Calculated properties

Compound, Space group, System, Theory, Remark, Result, measured
CdMnS2, R3m, -, DFT (PBEsol), not the ground state, maximum site-projected spin moment 4.215 μB, -
rhombohedral Al4C3, -, -, DFT (PBE), -, theoretical band gap 1.32 eV, band gap = 3.0 eV (approximate value)
B2 AuY, -, "neutral Au_Y center, 32-atom cell, Au-rich", SevenNet-l3i5 (machine-learned potential), -, formation energy -1.08 eV, -
ordered Mg0.75Zn0.25F2, Cmmm, -, DFT (PBEsol), -, lattice parameter a 6.568 angstrom; unit-cell parameter b 6.586 angstrom; lattice constant c 6.152 angstrom, -
Na3Pb2, Cmmm, -, DFT (PBEsol), doubtful, density of electronic states g(E) within roughly 0.2 eV on either side of the Fermi level 0.302 states/eV per atom, -
MgWO4, I41/amd, "(110) surface, 7.1 Å film", SCAN, -, valence band maximum below the vacuum level 7.55 eV, -
WMoSe2Te2, P-6m2, "Sb substituting for Mo, 1 in 4", PET-MAD-S 1.6 (machine-learned potential), doubtful: it includes the strain energy of another functional's geometry, substitutional energy 3.35 eV, -
SnGeSeTe, Cm, "(010) surface, 10.4 Å film", DFT (PBEsol), -, electron affinity χ 4.11 eV, -
rocksalt SnTe(001) surface, Fm-3m, 19.2 Å film, SCAN, -, valence band maximum below the vacuum level 4.17 eV, -
Ge3Si2Sn(100) surface, Pmn21, "8.2 Å film, hydrogen-capped", HSE06@PBE, -, theoretical band gap 1.85 eV, -
Al2AsSb, R3m, "(11-20) surface, 8.5 Å film", LAK, -, electron affinity χ 3.94 eV, -
HfTiS2Se2, P-3m1, -, PBE+D3(BJ), -, density of electronic states g(E) within roughly 0.4 eV on either side of the Fermi level 0.248 states/eV per atom, -
YGaO3, R32, -, DFT (PBEsol), -, Voigt–Reuss–Hill shear modulus 63.97 GPa; Young's modulus (Voigt–Reuss–Hill average) 170.8 GPa; c11 290.1 GPa; c12 148.7 GPa; c13 122.5 GPa; c33 215.5 GPa, -
MgAl, R-3m, "Sn substituting for Al, 1 in 16", DFT (r2SCAN), doubtful: it includes the strain energy of another functional's geometry, substitutional energy -0.15 eV, -
ordered Ge0.25Si0.75O2, Cmmm, "neutral Ge_Si center (site 1 of 2), 24-atom cell, from the pure elements", SevenNet-0 (machine-learned potential), -, formation energy 3.23 eV, -
rhombohedral AlBiO3, -, -, DFT (PBEsol), -, volume per atom 11.3 Å3/atom, -
Cd2Hg2S3Se, P3m1, -, Stillinger-Weber (force field), -, volume per atom 25.7 Å3/atom, -
GeSiW, Cmcm, "Sn_Si center, 1 in 12", vdW-DF-cx, -, density of electronic states g(E) within roughly 0.4 eV on either side of the Fermi level 0.211 states/eV per atom, -
GaInS3, R3c, -, DFT-LDA, -, volume per atom 19.4 Å3/atom, -
O4TiV(100) surface, Cmmm, 6.4 Å film, DFT (PBEsol), -, maximum site-projected spin moment 0.949 μB, -
HfO4Si, Cmmm, -, DFT (PBEsol), -, volume per atom 10.1 Å3/atom, HfO4Si (I41/amd): volume = 10.73 Å³/atom (diffraction)
MoSi6Ti2, C222, -, optB88-vdW, -, density of electronic states g(E) within roughly 0.4 eV on either side of the Fermi level 0.315 states/eV per atom, -
L21 Co2GeNi, -, -, DFT (PBEsol), doubtful, total magnetic moment per atom 0.59 μ_B/atom, -
CCr2O, P-6m2, -, DFT (PBE), doubtful, volume per atom 8.5 Å3/atom, -
ordered AlSe0.5S0.5, P-6m2, -, HSEsol, -, theoretical largest Eg near the Fermi energy 1.812 eV; theoretical gap between the highest occupied and lowest unoccupied levels 1.812 eV, -
SrHfNi2Sb2, R3m, "neutral Ni-on-Hf antisite, 24-atom cell", DFT (PBE), doubtful, density of electronic states g(E) within roughly 0.4 eV on either side of the Fermi level 0.458 states/eV per atom, -
S6Sn2Ti, C2/m, "Bi_Sn center, 1 in 6", DFT (PBEsol), -, theoretical gap between the highest occupied and lowest unoccupied levels 0.000 eV, -
ordered Al0.5Ga0.5As(11-20) surface, P3m1, 12.0 Å film, HSE06@PBE, -, theoretical lowest direct bandgap 2.034 eV, -
C, Fd-3m, "Si substituting for C, 1 in 32", WC, -, substitutional energy 3.87 eV, -
CNZr2, R-3m, "O_N center, 1 in 7", DFT (PBEsol), -, lattice parameter a 3.263 angstrom; lattice constant c 16.01 angstrom; average distance from the dopant site to its 6 nearest neighbors 2.361 angstrom; volume change per atom 0.033 %, -
PtGe, -, "(010) film, about 7 Å thick, with Co for the outermost Pt", DFT (PBE), -, density of electronic states g(E) within roughly 0.2 eV on either side of the Fermi level 0.673 states/eV per atom; degree of spin polarisation around EF -26.50 %; maximum site-projected spin moment 0.312 μB, -
MgZnO2, Cmmm, "(010) surface, 3.9 Å film", DFT (PBE), -, electron work function 4.81 eV, -